Compound, Symmetry, Case, Functional, Volume per atom [Å3/atom], measured
LiCuThSe₃, Cmcm, -, HSE06, 26.4, -
KTl₂PdCl₅, Imm2, -, r²SCAN+rVV10, 28.1, -
Na₆MgCl₈ Suzuki phase, -, -, r2SCAN, 23.1, -
AgTcO₄, I4̄2m, -, r2SCAN, 15.1, "AgTcO4 (I41/a): volume 13.84 Å³/atom (100 K, diffraction)"
β-cristobalite-type GeO₂, I4̄2d, -, r2SCAN, 16.1, GeO2 (P42/mnm): volume 9.26 Å³/atom (diffraction)
Y₅Mn₂O₁₂, C2/m, -, PBE, 12.8, -
Tl₂PbSiTe₄, I4̄2m, -, r²SCAN+rVV10, 33.1, -
orthorhombic Sb2Se3, Pnma, -, r²SCAN+D4, 28.1, volume 27.09 Å³/atom (diffraction)
PtTe₂, P3̄m1, -, vdW-DF-cx, 24.5, volume 24.43 Å³/atom (diffraction)
Sc₂Hf₅O₁₃, P1, -, r2SCAN, 11.3, -
Cs₂NaPbF₆, Fm3̄m, -, r²SCAN+U, 18.9, -
IrSBr, R-3, no spin, r²SCAN+rVV10, 20.0, -
Na₂Ca₃V₂F₁₂, Cm, -, r²SCAN+U, 13.8, -
AgBS₃, Cc, -, r²SCANh, 20.1, -
Na₃VS₄, I4̄3m, -, PBE, 22.3, "Na3VS4 (P-421c): volume 22.65 Å³/atom (293 K, diffraction)"
RbGaSn₂S₆, P1, -, r²SCAN+rVV10, 26.4, -
Ga2SiBr6, P-1, -, r²SCAN+D4, 34.5, -
RbBF4, P-43m, -, PBE, 18.8, RbBF4 (Pnma): volume 15.61 Å³/atom (diffraction)
LiMn₂AgAs₂, P4₂22, -, r2SCAN, 18.8, -
Cs₂TcBr₆, Fm3̄m, -, r²SCAN+rVV10, 33.3, -
K₂InBi, I4₁cd, -, r2SCAN, 39.7, -
ZrCoPH, P4/nmm, -, r2SCAN, 11.2, -
TlCaI₃, R3c, -, vdW-DF-cx, 42.0, -
K₃Pt₅Ge, Imma, -, r2SCAN, 19.4, -
SrCoN, Cmcm, -, r2SCAN, 18.0, -
Pb₂WO₅, I4mm, -, PBE, 20.6, -
Mg₂AlNbO₆, R3, -, PBE, 10.5, -
Lu₂GaNbO₆, P2₁/c, -, r2SCAN, 13.5, -
MoCrB₄, P6̄m2, -, r2SCAN, 8.8, -
Ce₂Mn₂Fe₁₅, R3̄m, -, r2SCAN, 14.2, -
Th₂ReOs₃, R3̄m, -, r2SCAN, 19.2, -
Co2InSe4, P-42m, -, r2SCAN, 24.9, -